With r²SCAN, we obtain for Al2C3Ti5 MAX phase (+2% (11-20) biaxial strain) a strain normal to the (11-20) plane of -0.732 %.

Calculations on Ag2GeSTe2 (space group No. 36) with r²SCAN yield a volume of 27.9 Å³/atom.

With GGA-PBEsol, we obtain for CSi (space group No. 156) (+1% uniaxial deformation along [1-100]) a volume of 10.4 Å³/atom. Measurements on unstrained CSi (24-layer polytype, R3m) find a volume of 10.37 Å³/atom (diffraction).

With HSE06, we obtain for Ba2HIO (space group No. 1) (remark: doubtful: it includes the strain energy of another functional's geometry) an energy relative to the C2/m order of 40.78 meV/atom.

With optB88-vdW, we obtain for B2 MoW (space group No. 221) ((001) biaxial strain, ε∥ = +2%, ε⊥ = 0) (remark: without LO-TO splitting) a highest zone-center phonon frequency of 156 cm-1.

With OFR2, we obtain for intermetallic TaCo2 (space group No. 227) (AFM, alternating (001) planes) a net magnetic moment of 0.00 μB/atom.

With PBEsol+DMFT, we obtain for CMnN2 (space group No. 194) (remark: not the ground state) a largest lasting moment of a d shell in the paramagnet of 4.776 μB and a largest instantaneous moment of a d shell of 4.799 μB.

With rVV10, we obtain for C24H16 (space group No. 4) (pressurized to 8 GPa) a lowest optical phonon at the zone centre (negative if imaginary) of 46.63 cm⁻¹.

With optPBE-vdW, we obtain for intermetallic Mg5Y (space group No. 123) a density of states within about 0.2 eV of the Fermi level of 0.569 states/eV per atom.

With r2SCAN+D3(BJ), we obtain for Mo4ReS6Te4 (space group No. 160) (pressurized to 2 GPa) a lattice constant a of 3.279 Å, a lattice constant c of 95.24 Å, a density of 7.148 g/cm³, a mean distance to the nearest neighbour of 2.482 Å, a shortest distance from Mo to its first shell of neighbours of 2.401 Å and a longest distance from Mo to its first shell of neighbours of 2.696 Å.

Calculations on potassium lanthanum tin oxide (KLaSn2O6) (space group No. 123) (+1.2% uniaxial deformation along [100]) with r²SCAN yield an energy relative to the unstrained cell of 1.433 meV/atom and a uniaxial stress, positive in tension of 3.083 GPa.

Calculations on Ru2SiGe (space group P-3m1) with optPBE-vdW yield a density of states within about 0.4 eV of the Fermi level of 0.251 states/eV per atom.

With SCAN, we obtain for NiWO4 (space group P2/c) (remark: doubtful) a hole mass (harmonic mean over directions) of 1.827 m_e.

Calculations on cubic O3W (pressurized to 5 GPa) with MN12-SX yield a computed smallest direct gap of 3.201 eV. In experiments on O3W (P21/c) at ambient pressure, the smallest direct gap is 3.5 eV (direct optical gap, photoelectrochemical).

With HSE06, we obtain for hafnium titanium oxide (HfTiO4) (space group No. 113) (-0.5% (001) biaxial strain) a computed band gap of 3.89 eV. When HfTiO4 (orthorhombic, Pbcn) is measured, the optical gap is 3.42 eV (film, annealed, indirect allowed transition, XPS Hf:Ti 0.38:0.62, optical absorption).

Calculations on titanium platinum silicide (TiPtSi2) (space group No. 47) (-2% uniaxial deformation along [010]) with r²SCAN yield a density of states within about 0.2 eV of the Fermi level of 0.520 states/eV per atom, a mean Fermi velocity of 5.058 10⁵ m/s, an energy relative to the unstrained cell of 0.823 meV/atom and a uniaxial stress, positive in tension of -0.888 GPa.

With r2SCAN+D3(BJ), we obtain for In2Se5 (space group Cc) (-1% uniaxial strain along [100]) a longest distance from In to its first shell of neighbours of 2.737 Å and a mean transverse strain of 0.249 %.

With GGA-PBEsol, we obtain for intermetallic Pd8Pb2Bi (space group No. 12) a density of states within about 0.4 eV of the Fermi level of 0.539 states/eV per atom.

With r²SCAN, we obtain for thallium chromium fluoride (TlCrF6) (space group No. 148) a volume of 13.4 Å³/atom.

Calculations on intermetallic VFe (space group No. 74) with BLYP (remark: doubtful: it includes the strain energy of another functional's geometry) yield a formation energy of -0.08 eV/atom.

Calculations on Ni2CoGaO6 (space group R3) (+1% biaxial strain in the (0001) plane) with HSE06 yield a computed band gap of 1.76 eV.

Calculations on magnesium zinc oxide (Mg3ZnO4) (space group No. 47) ((100) biaxial strain, ε∥ = +2%, ε⊥ = 0) with GGA-PBEsol (remark: without LO-TO splitting) yield a highest zone-center phonon frequency of 544 cm-1.

Calculations on As2P3TeY6 (space group No. 12) with r²SCAN yield an elastic Debye temperature of 382.2 K.

Calculations on intermetallic Fe2Pt2Pd5 (space group No. 12) (AFM, alternating (110) planes) with OFR2 (remark: doubtful: it includes the strain energy of another functional's geometry) yield an energy relative to the ferromagnetic start of 122.0 meV per Fe atom.

With r²SCAN, we obtain for zirconium platinum boride (Zr2Pt6B) (space group No. 225) a volume of 15.7 Å³/atom.

Calculations on rubidium potassium lithium arsenide (RbKLiAs) (space group No. 11) with HSE06 yield a formation energy of -0.50 eV/atom.

With MACE-MPA-0 (machine-learned potential), we obtain for zirconium silver germanide (ZrAgGe) (space group No. 139) a volume of 18.7 Å³/atom.

Calculations on Al6CuLa6PdSi4 (space group No. 189) with PET-MAD-S 1.6 (machine-learned potential) yield a bulk modulus of 66 GPa.

With r²SCAN, we obtain for scandium manganese fluoride (ScMnF5) (space group No. 15) (remark: doubtful) a mean electron effective mass of 2.84 m_e.

With PET-OMat-S (machine-learned potential), we obtain for intermetallic MoPd12 (space group No. 204) a shear modulus (Hill average) of 46.13 GPa, a Young's modulus (Hill average) of 125.8 GPa, an elastic constant C11 of 231.1 GPa, an elastic constant C12 of 115.8 GPa, an elastic constant C44 of 39.74 GPa and a Poisson's ratio (Hill average) of 0.364.

Calculations on C5H13N3O3 (space group No. 2) (-1% (001) biaxial strain) with rVV10 (remark: doubtful: the cell isn't fully relaxed) yield a volume of 8.7 Å³/atom. In experiments on unstrained C5H13N3O3 (P-1), the volume is 9.02 Å³/atom (120 K, diffraction).

With EAM (force field), we obtain for PtAg3Cu4 (space group Pmm2) a volume of 14.3 Å³/atom.